{"compound": "C2SiTi", "space_group": "P-4m2", "system": "(110) biaxial strain, ε = -0.8%", "method": "DFT-LDA", "calculated smallest direct gap [eV]": 0.289}
{"compound": "rock-salt CaS", "space_group": "Fm-3m", "method": "GW (G₀W₀@PBE)", "calculated smallest direct gap [eV]": 5.023, "expt.": "smallest direct gap 5.34 eV"}
{"compound": "rhombohedral Al4C3", "system": "at 8 GPa", "method": "HSE", "calculated smallest direct gap [eV]": 2.938}
{"compound": "BAl2N3", "space_group": "P-3m1", "method": "GLLB-SC", "calculated smallest direct gap [eV]": 6.026}